Relaxed structures from a DFT study of Ru on Ge's site in GeO2 (P42/mnm)

They can include metastable forms and reference structures, such as a clean host or a free molecule. Learned potentials proposed many of the starting structures, and made any amorphous part.

A periodic cell (Ge31O64Ru, charge +2), relaxed in DD-RSH-CAM with forces of up to 0.40 eV/Å left:
96
Lattice="0 8.8233 -5.7402 8.8233 0 -5.7402 -8.8233 0 -5.7402" pbc="T T T"
O 0.842 7.981 -15.769
O -1.353 7.471 -14.353
O 0.852 3.537 -12.913
O -0.846 5.258 -12.917
Ge -2.206 6.62 -12.903
Ge 2.21 6.614 -12.914
O -3.567 7.979 -12.917
O 0.853 7.971 -12.905
O 5.287 7.972 -12.912
Ru -0.004 0.004 -11.476
O -1.351 3.043 -11.482
Ge 0.006 4.416 -11.482
O -3.059 5.766 -11.482
O 1.362 5.76 -11.482
O -5.783 7.475 -11.482
O -1.354 7.471 -11.482
O 3.063 7.462 -11.482
Ge 4.408 8.818 -11.482
O 0.852 3.537 -10.051
O 5.257 3.566 -10.05
O 3.565 5.259 -10.05
Ge -2.205 6.62 -10.061
O 0.853 7.97 -10.06
O 5.287 7.972 -10.051
O -0.844 0.844 -10.026
Ge 2.236 2.238 -10.009
Ge -2.252 2.252 -10.045
O -3.57 3.57 -10.048
O -5.255 5.255 -10.048
O -0.846 5.259 -10.047
Ge -6.572 6.572 -10.045
Ge 2.21 6.614 -10.05
Ge 6.586 6.588 -10.008
O -3.567 7.979 -10.047
O -3.057 1.359 -8.614
O 1.353 1.354 -8.613
O 5.768 1.358 -8.609
O -5.762 3.063 -8.629
O -1.358 3.057 -8.614
O 3.061 3.063 -8.595
O 7.466 3.056 -8.609
Ge -4.412 4.413 -8.607
Ge -0.001 4.413 -8.612
Ge 4.411 4.413 -8.617
O -7.466 5.769 -8.614
O -3.062 5.762 -8.629
O 1.356 5.769 -8.609
O 5.76 5.762 -8.595
O -5.768 7.467 -8.614
O -1.353 7.471 -8.611
O 3.054 7.468 -8.609
Ge -0.001 0.001 -8.549
O 3.565 0.846 -7.177
O -5.288 0.853 -7.173
O -0.854 0.855 -7.165
Ge -6.587 2.238 -7.215
Ge -2.211 2.211 -7.174
Ge 2.204 2.206 -7.162
Ge 6.572 2.252 -7.178
O -3.566 3.567 -7.173
O 0.844 3.567 -7.177
O 5.254 3.569 -7.175
O -5.258 5.259 -7.173
O -0.852 5.289 -7.172
O 3.568 5.256 -7.176
Ge -2.237 6.588 -7.215
Ge 2.251 6.573 -7.178
O 0.84 7.984 -7.193
Ge -4.409 0.007 -5.741
Ge 0 0.001 -5.742
O -7.524 1.3 -5.742
O -3.064 1.363 -5.742
O 1.353 1.354 -5.742
O 5.78 1.351 -5.742
O -5.79 3.034 -5.742
O -1.363 3.065 -5.742
O 3.058 3.06 -5.742
Ge -4.412 4.413 -5.741
Ge -0.007 4.409 -5.741
Ge 4.411 4.413 -5.742
O -3.034 5.791 -5.741
O 1.349 5.783 -5.742
O -1.3 7.524 -5.742
O 3.565 0.846 -4.306
O -5.288 0.853 -4.311
O -0.854 0.855 -4.321
Ge -2.211 2.211 -4.309
Ge 2.204 2.206 -4.321
O 0.845 3.567 -4.306
O -0.853 5.289 -4.311
Ge -4.412 0.001 -2.872
Ge -0.001 0.001 -2.938
Ge 4.411 0.001 -2.872
O 1.353 1.354 -2.87
Ge -0.001 4.413 -2.872
O -0.84 0.841 -1.456

A periodic cell (Ge31O64Ru, charge +2, net moment 2 μB), relaxed in DD-RSH-CAM with forces of up to 0.35 eV/Å left:
96
Lattice="0 8.8233 -5.7402 8.8233 0 -5.7402 -8.8233 0 -5.7402" pbc="T T T"
O 0.867 7.979 -15.762
O -1.366 7.459 -14.355
Ge 0.003 4.418 -14.348
Ge -0.002 8.822 -14.298
O 0.858 3.556 -12.917
O -0.846 5.265 -12.917
Ge -2.201 6.624 -12.892
Ge 2.211 6.615 -12.915
O -3.56 7.979 -12.916
O 0.852 7.969 -12.908
O 5.301 7.961 -12.903
O -1.356 3.056 -11.482
Ge 0.01 4.419 -11.482
O -3.061 5.764 -11.482
O 1.363 5.765 -11.482
O -5.769 7.469 -11.482
O -1.35 7.475 -11.482
O 3.067 7.463 -11.482
Ge 4.401 8.82 -11.482
O -3.579 3.561 -10.052
O -5.265 5.246 -10.052
Ge -2.201 6.624 -10.072
O 0.852 7.968 -10.055
O 5.301 7.961 -10.06
O -0.845 0.868 -10.023
Ge 2.239 2.24 -10.013
Ge -2.25 2.256 -10.046
O 0.858 3.555 -10.046
O 5.257 3.568 -10.045
O -0.846 5.265 -10.047
O 3.566 5.259 -10.045
Ge 6.532 6.534 -9.962
Ge -6.569 6.576 -10.046
Ge 2.211 6.614 -10.049
O -3.56 7.979 -10.047
O -3.084 5.741 -8.663
Ge -0.003 8.822 -8.667
Ge -4.406 0.004 -8.608
O -3.053 1.36 -8.617
O 1.352 1.354 -8.61
O 5.77 1.36 -8.606
O -5.766 3.058 -8.634
O -1.364 3.071 -8.612
O 3.057 3.058 -8.59
O 7.459 3.071 -8.612
Ge -4.431 4.394 -8.611
Ge 0.003 4.418 -8.616
Ge 4.392 4.394 -8.612
O 5.739 5.741 -8.56
O -7.465 5.772 -8.617
O 1.359 5.772 -8.606
O -5.754 7.461 -8.612
O -1.367 7.458 -8.608
O 3.069 7.461 -8.612
Ge -2.291 6.534 -7.261
O 3.57 0.84 -7.178
O -5.269 0.859 -7.177
O -0.856 0.853 -7.168
Ge -6.584 2.241 -7.211
Ge -2.21 2.212 -7.175
Ge 2.196 2.198 -7.165
Ge 6.573 2.256 -7.178
O -3.566 3.567 -7.179
O 0.838 3.571 -7.178
O 5.245 3.56 -7.171
O 3.559 5.246 -7.171
O -5.258 5.259 -7.179
O -0.863 5.302 -7.163
Ge 2.255 6.575 -7.178
O 0.866 7.98 -7.202
Ge -4.406 0.012 -5.741
Ge -0.001 0.001 -5.741
Ru -8.755 0.068 -5.741
O 5.782 1.345 -5.742
O -7.436 1.389 -5.742
O -3.059 1.365 -5.742
O 1.349 1.351 -5.742
O 3.048 3.05 -5.742
O -5.769 3.056 -5.741
O -1.362 3.069 -5.742
Ge -4.425 4.4 -5.742
Ge -0.005 4.403 -5.742
Ge 4.405 4.407 -5.742
O -3.049 5.776 -5.741
O 1.344 5.783 -5.742
O -1.348 7.477 -5.741
O 3.569 0.84 -4.306
O -5.269 0.859 -4.306
O -0.857 0.854 -4.315
Ge -2.21 2.213 -4.309
Ge 2.196 2.197 -4.318
O 0.838 3.571 -4.305
O -0.864 5.302 -4.32
Ge -4.407 0.005 -2.876
O 1.352 1.354 -2.873
O -0.845 0.868 -1.461
